Calculations on the (100) surface of GaAl4As5 (I-4) (18.0 Å film) with GGA-PBE yield an ionization potential of 4.96 eV. With PBE+D3(BJ), we obtain for the (001) surface plane of stranskiite (CuZn₂As₂O₈) (12.6 Å film) an ionization potential of 7.69 eV. With PBE+D3, we obtain for an isolated sheet of SnSSe (Pm, monoclinic) (2 layers) an ionization potential of 6.27 eV. Calculations on an isolated sheet of GeBi₂Te₄ with GGA-PBEsol (remark: doubtful) yield an ionization potential of 5.19 eV. Calculations on the (010) surface plane of orthorhombic Cd₂SnO₄ (10.1 Å film) with GGA-PBE yield an ionization potential of 5.90 eV. Calculations on the (11-20) surface of PbFCl (P63/mmc) (6.4 Å film) with GGA-PBE yield an ionization potential of 6.21 eV. Calculations on an isolated sheet of HgSO₄ (Pmn2₁, orthorhombic) (2 layers) with PBE+D3(BJ) yield an ionization potential of 7.15 eV. Calculations on the (110) surface plane of InGaN₂ (I4̄2d, tetragonal) (5.1 Å film) with GGA-PBEsol yield an ionization potential of 5.13 eV. Calculations on an isolated sheet of GaS (under +1.2% of biaxial strain in its plane) with GGA-PBE yield an ionization potential of 6.20 eV. Calculations on a sheet of BiSb3Se2Te4 (Cm) (2 layers) with PBE+D3(BJ) yield an ionization potential of 4.82 eV. Calculations on the (11-20) surface of ScH2Cl (P6/mmm) (3.6 Å film) with GGA-PBE yield an ionization potential of 6.53 eV. Calculations on the (112̄0) surface plane of SrZn₂Sb₂ (P3̄m1, trigonal) (6.7 Å film) with r²SCAN yield an ionization potential of 3.89 eV. Calculations on a sheet of alpha-GeSe (Pnma) (3 layers) with HSE06@PBE yield an ionization potential of 4.78 eV. Measurements on GeSe (orthorhombic layered, Pnma) find an ionisation energy of 5.48 eV (XPS). Calculations on a thin (001)-oriented layer of InCl (about 9 Å thick, with Au for the outermost In) with HSE06 yield an ionization potential of 6.90 eV. With HSE06@PBE, we obtain for an isolated sheet of MgCl₂ an ionization potential of 8.58 eV. Calculations on the (100) surface plane of Pb₄S₃Te (C2/m, monoclinic) (21.3 Å film) with HSE06@PBE yield an ionization potential of 5.42 eV.